DFT results

SnGeO4 (space group Cmmm), +2% biaxial strain in the (001) plane | CHGNet 0.3.0 (machine-learned potential) | cell volume per atom 11 Å³/atom
Nb2O5 (space group I4/mmm) | DFT (PBEsol) | cell volume per atom 19 Å³/atom [expt.: Nb2O5 (C2/c): volume 11.91 Å³/atom (diffraction)]
TiCoO3 (space group R-3), biaxial ε∥ = -3%, (10-10) plane | DFT (PBE) | cell volume per atom 10 Å³/atom [expt.: unstrained TiCoO3 (R-3): volume 10.31 Å³/atom (diffraction)]
HfPbO2S (space group P4/mmm) | rev-vdW-DF2 | cell volume per atom 17 Å³/atom
ordered Zr0.5Hf0.5Si0.5Ge0.5 (space group Pmmm) | DFT (PBE) | cell volume per atom 19 Å³/atom
ordered CrSe0.25Te0.75 (space group P4mm) | PBE+D3(BJ) (remark: not the ground state) | cell volume per atom 20 Å³/atom
SnPbSeTe (space group P4/mmm), at a pressure of 2 GPa | PET-OMat-S (machine-learned potential) | cell volume per atom 30 Å³/atom
MgCdF4 (space group Cmmm), -0.5% biaxial strain in the (001) plane | DFT (PBE) | cell volume per atom 14 Å³/atom
WN (space group F-43m) | rSCAN | cell volume per atom 12 Å³/atom [expt.: WN (P-6m2): volume 10.23 Å³/atom (diffraction)]
ordered Hf0.5Zr0.5Nb2N3 (space group C2/m) | DFT (PBEsol) | cell volume per atom 11 Å³/atom
AlScO3 (space group C2/m) | DFT (PBE) | cell volume per atom 11 Å³/atom [expt.: AlScO3 (Pnma): volume 9.30 Å³/atom (293 K, diffraction)]
Al2NiTi3Hf3 (space group Amm2) | DFT (PBEsol) | cell volume per atom 18 Å³/atom
ordered Cd1.5Zn1.5CS (space group Cmm2) | PET-MAD-S 1.6 (machine-learned potential) | cell volume per atom 18 Å³/atom
rock-salt ZrN | DFT (PBE) | cell volume per atom 12 Å³/atom [expt.: volume 11.99 Å³/atom (diffraction)]
Na3SbS3 (space group R3c), at a pressure of 2 GPa | PET-OMat-S (machine-learned potential) | cell volume per atom 22 Å³/atom
monoclinic HfO2 (space group P21/c), -1.5% biaxial strain in the (100) plane | MACE-MPA-0 (machine-learned potential) | cell volume per atom 12 Å³/atom [expt.: unstrained HfO2 (P21/c): volume 11.53 Å³/atom (diffraction)]
GaB7N7P (space group Imm2) | PBE+D3(BJ) | cell volume per atom 10 Å³/atom
Ga4ScYN6 (space group Cm), biaxial ε∥ = +2.4%, (001) plane | MACE-MPA-0 (machine-learned potential) | cell volume per atom 13 Å³/atom
paraelectric TaLiO3, uniaxial strain ε = +1% along [0001] | CHGNet 0.3.0 (machine-learned potential) | cell volume per atom 11 Å³/atom [expt.: unstrained TaLiO3 (R3c): volume 10.57 Å³/atom (293 K, diffraction)]
ordered Mg0.5Zn0.5Al2O4 (space group F-43m) | rigid-ion Morse (force field) | cell volume per atom 9 Å³/atom
ZrC12 (space group Fm-3m) | PET-OMat-S (machine-learned potential) | cell volume per atom 7 Å³/atom
SrSc2HfO6 (space group P4/mmm), at 3 GPa | DFT (PBEsol) | cell volume per atom 12 Å³/atom
orthorhombic MgSiN2 (space group Pna21), +1.2% uniaxial strain along [010] | DFT (PBEsol) | cell volume per atom 11 Å³/atom
ordered In0.5Ga0.5Te (space group P-6m2), biaxial ε∥ = -0.8%, (0001) plane | PBEsol+D3 | cell volume per atom 32 Å³/atom
Pt3NiAl4 (space group R3), +3% uniaxial strain along [11-20] | PET-OMat-S (machine-learned potential) | cell volume per atom 14 Å³/atom
PbSi4Ge5 (space group Imm2) | SevenNet-0 (machine-learned potential) | cell volume per atom 24 Å³/atom
CuLu3S3Te2 (space group P-62m) | DFT (PBEsol) | cell volume per atom 35 Å³/atom
ordered TiSi0.5Ge0.5 (space group Pmmm), biaxial ε∥ = +0.75%, (001) plane | DFT (PBE) | cell volume per atom 16 Å³/atom
ordered In0.5Ga0.5P (space group P3m1), biaxial ε∥ = -1.6%, (0001) plane | PW91 | cell volume per atom 23 Å³/atom
beta-cristobalite SiO2 (space group I-42d) | SevenNet-0+D3(BJ) (machine-learned potential) | cell volume per atom 15 Å³/atom [expt.: SiO2 (P3221): volume 12.55 Å³/atom (diffraction)]
Ca3GeS (space group Imma), -1.5% uniaxial strain along [010] | DFT-LDA | cell volume per atom 27 Å³/atom
Sn2F3I (space group Cmcm), uniaxial strain ε = -0.5% along [100] | DFT (PBEsol) | cell volume per atom 22 Å³/atom [expt.: unstrained Sn2F3I (Cmcm): volume 22.97 Å³/atom (diffraction)]